Simulation summary

[SCAN] CaSO4 (space group F-43m, #216): volume = 25.3 Å3/atom [measured: CaSO4 (Cmcm): volume = 12.63 Å³/atom (diffraction)]
[r2SCAN+D3(BJ)] Al2TeSe (space group P63mc) (remark: without LO-TO splitting): highest optical phonon frequency at Γ = 451 cm-1
[DFT (LDA)] tantalum molybdenum platinum selenide (TaMoPt2Se8) (space group P-6m2, #187), -1.6% uniaxial strain along [1-100]: calculated band gap = 0.00 eV
[GFN1-xTB (tight binding)] SnSi4C5 (space group R3m, #160): directional harmonic mean hole mass ⟨1/mh*⟩⁻¹ = 1.187 m0, G_VRH = 122.1 GPa, Young's modulus (Voigt–Reuss–Hill average) = 304.2 GPa, C11 = 396.5 GPa, C12 = 127.8 GPa
[DFT-PBEsol] SiGe5N8 (space group Cc), -1.6% biaxial strain in the (001) plane: electron effective mass = 0.31 m0
[rev-vdW-DF2] copper tin oxide (CuSn3O4) (space group Fmm2, #42): enthalpy of formation = -1.20 eV atom⁻¹
[DFT-r2SCAN] lithium tantalum oxide (Li3TaO4) (space group Pmn2_1, #31), +0.5% uniaxial strain along [001]: unit-cell edge length a = 6.502 Å, lattice constant b = 5.599 Å, c-axis lattice parameter = 4.916 Å, density ρ = 4.932 g cm⁻³, average nearest-neighbor distance = 1.892 Å, min. Li–1NN distance = 1.950 Å
[DFT-PBEsol] scotlandite (PbSO3), +2.25% biaxial strain in the (010) plane, other dimensions held: directional harmonic mean hole mass ⟨1/mh*⟩⁻¹ = 3.668 m0, strain energy = 5.042 meV per atom, mean in-plane stress σ∥ (positive = tensile) = 2.704 GPa
[DFT-PBE] indium gallium aluminum nitride (InGaAl2N4) (space group I-42m, #121), +6.75% shear strain between [100] and [001]: average nearest-neighbor distance = 1.942 Å, min. Ga–1NN distance = 1.950 Å, maximum first-shell bond length around gallium = 1.998 Å
[PET-OMat-S (machine-learned potential)] CeRhCd2In3 intermetallic (space group P-4m2, #115), +3% biaxial strain in the (100) plane: volume = 24.8 Å3/atom
[DFT-PBE] Ti2V2Si3Sn (space group Pm): density ρ = 5.360 g cm⁻³, average nearest-neighbor distance = 2.496 Å, unit-cell edge length a = 5.012 Å, lattice constant b = 3.710 Å, c-axis lattice parameter = 6.675 Å, interaxial angle β in the conventional cell = 90.75 deg
[LDA+U] HfGeSi2O8 (space group I-4m2, #119): directional harmonic mean hole mass ⟨1/mh*⟩⁻¹ = 1.889 m0
[PBE+D2] antifluorite Li2Te: lowest optical phonon frequency at Γ (imaginary shown as negative) = 339.4 cm-1, average ε∞ = 5.016, n_avg (long-wavelength limit, mean over directions) = 2.240, birefringence (ne − no) = 0.000
[DFT-PBEsol] magnesium zinc oxide (MgZn3O4) (space group P3m1, #156), -1% biaxial strain in the (0001) plane (remark: without LO-TO splitting): highest optical phonon frequency at Γ = 597 cm-1
[PBE0@PBE] Sn2Ge3SiN8 (space group Pm, #6): calculated band gap = 3.15 eV
[DFT-HSE06] YSc2InN4 (space group P4mm), at 2.5 GPa: calculated band gap = 1.44 eV